Calculated properties

RuPtCuAl in F-43m by hybrid DFT (HSE06) (remark: doubtful) -> spin polarisation in the vicinity of the Fermi level -47.74 %, largest on-site spin moment 1.602 μB
alpha-Ta2C in P-3m1, +3% biaxial strain in the (11-20) plane by PET-OMat-S (machine-learned potential) -> E_strain 36.14 meV per atom, average of the two in-plane principal stresses (tension taken as positive) 13.19 GPa
monoclinic C2H8IN in C2/m, no. 12, at 4.5 GPa by optB88-vdW (remark: without LO-TO splitting) -> maximum zone-center phonon frequency (no LO-TO splitting) 3056 cm^-1
orthorhombic Ta2TiZrN4 in Pmm2, no. 25, -2% biaxial strain in the (001) plane by DFT (r2SCAN) -> average volume per atom 10.4 Å3/atom
monoclinic Mo3Nb in P21/m, no. 11 by PET-OMat-S (machine-learned potential) -> wavenumber of the lowest-lying optical phonon at the Brillouin zone centre (negative if imaginary) -90.24 cm^-1
tetragonal GaHg2AgS4 in I-42m, no. 121 by DFT (LDA) -> arithmetic mean of the Voigt and Reuss shear moduli 15.97 GPa, E_VRH 44.70 GPa, second-order elastic constant C11 86.71 GPa, second-order elastic constant C12 70.93 GPa, second-order elastic constant C13 67.43 GPa
PbZnSe2 in I-42d by PBEsol0 -> calculated Eg 2.09 eV
cubic Co2Ir in Fd-3m, no. 227 by MACE-MPA-0 (machine-learned potential) -> arithmetic mean of the Voigt and Reuss shear moduli 114.3 GPa, E_VRH 299.2 GPa, second-order elastic constant C11 397.9 GPa, second-order elastic constant C12 193.4 GPa, second-order elastic constant C44 123.0 GPa, Poisson's ratio νH in the Hill approximation 0.309
tetragonal Mo2Ru2Si3Ge in P4mm, no. 99, on the lattice of Co2Mo2Si3Ge by r2SCAN+rVV10 -> calculated Eg 0.00 eV
trigonal CrKS2O8 in P-3, no. 147 by DD-r2SCANH -> net magnetization 0.25 μB per atom; vs experimental value: saturation moment per atom = 0.25 μB (powder, 1.8 K, magnetisation against field)
tetragonal RhW5 in P4/mmm, no. 123 by HSEsol -> density of states N(E) averaged over approximately EF ± 0.2 eV 0.792 states/eV per atom, arithmetic mean of the Voigt and Reuss shear moduli 108.2 GPa, E_VRH 292.7 GPa, second-order elastic constant C11 446.8 GPa, second-order elastic constant C12 278.7 GPa, second-order elastic constant C13 275.3 GPa
trigonal MoLi2F6 in P312, no. 149 by OFR2 -> average volume per atom 10.9 Å3/atom; vs experimental value: MoLi2F6 (P42/mnm): volume = 11.21 Å³/atom (diffraction)
orthorhombic CoW5 in Cmmm, no. 65, -2.25% uniaxial strain along [100], other dimensions held by DFT-PBEsol -> calculated Eg 0.00 eV
rhombohedral BiInNa2I6 in R3, no. 146 by LDA (VWN) -> mh* (harmonic average over directions) 0.480 m0
orthorhombic CdPb2S2Se in Imm2, no. 44 by GW (G₀W₀@HSE06) -> calculated direct gap Eg,dir 1.798 eV
monoclinic AlIn4Sb5 in Cm, no. 8 by hybrid DFT (HSE06) -> calculated direct gap Eg,dir 0.652 eV
hexagonal AlPtV in P63/mmc, no. 194, spins alternating (10-10) planes by optPBE-vdW -> density of states N(E) averaged over approximately EF ± 0.4 eV 1.054 states/eV per atom, energy relative to the ferromagnetically initialized configuration -7.77 meV per V atom
tetragonal Fe3MnSe4 in P-42m, no. 111 by SevenNet-0 (machine-learned potential) -> arithmetic mean of the Voigt and Reuss shear moduli 25.52 GPa, E_VRH 62.77 GPa, Poisson's ratio νH in the Hill approximation 0.230, polycrystalline longitudinal sound velocity 3.515 km/s, polycrystalline transverse sound velocity 2.081 km/s, Debye temperature from elastic constants 257.4 K
triclinic SnC2N2S2 in P-1, no. 2 by r2SCAN+rVV10 -> average electron effective mass 1.35 m0
trigonal CuCo7Ta3Nb in P3m1, no. 156 by PET-OMat-S (machine-learned potential) -> average volume per atom 12.8 Å3/atom
trigonal Al5Mo in P321, no. 150 by PET-MAD-S 1.6 (machine-learned potential) -> average volume per atom 15.1 Å3/atom; vs experimental value: volume = 15.45 Å³/atom (diffraction)
SnHf2S5Te in P3m1 by r2SCAN+D3(BJ) -> density of states N(E) averaged over approximately EF ± 0.2 eV 0.261 states/eV per atom
monoclinic C7H8S in P21, no. 4, +3.6% biaxial strain in the (010) plane by EV93 -> average electron effective mass 1.75 m0
orthorhombic Nb2HfP in Cmcm, no. 63, at 20 GPa by DFT-PBEsol -> average volume per atom 15.5 Å3/atom
cubic Au3Co in Pm-3m, no. 221 by hybrid DFT (HSE06) (remark: not the ground state; doubtful) -> spin polarisation in the vicinity of the Fermi level -18.33 %
2H-Si by hybrid DFT (HSE06) -> lattice constant a 3.830 Å, lattice parameter c 6.331 Å, calculated density 2.319 g/cm^3, average nearest-neighbour interatomic distance 2.351 Å, shortest Si–neighbor distance in the first coordination shell 2.351 Å, longest Si bond length in the first coordination shell 2.369 Å; vs experimental value: a = 3.8, c = 6.28 Å (Si(IV), hexagonal hP4, 293 K, metastable phase); Si (Fd-3m): density = 2329 kg/m³ (293 K)
trigonal Ti7PdGe4 in P-3m1, no. 164 by optPBE-vdW (remark: doubtful: it includes the strain energy of another functional's geometry) -> enthalpy of formation -0.51 eV atom⁻¹
Ca2ZnS3 in P-3m1 by DFT-PBEsol -> average electron effective mass 0.48 m0
K4TlInCl6 in C2/m, +1% biaxial strain in the (010) plane by DFT-PBEsol -> E_strain 0.611 meV per atom, average of the two in-plane principal stresses (tension taken as positive) 0.314 GPa
rhombohedral B13O2 in R-3m, no. 166 by AM05 (remark: doubtful: the average over energy may be far from the value at the Fermi level itself, and can even change the other way) -> density of states N(E) averaged over approximately EF ± 0.4 eV 0.179 states/eV per atom
orthorhombic Bi2InAlSc8N4 in Imm2, no. 44, +2% biaxial strain in the (001) plane by hybrid DFT (HSE06) -> calculated Eg 0.00 eV
Al3GaNPAs2 in Cm by hybrid DFT (HSE06) -> calculated direct gap Eg,dir 1.329 eV, median optical excitation energy 5.459 eV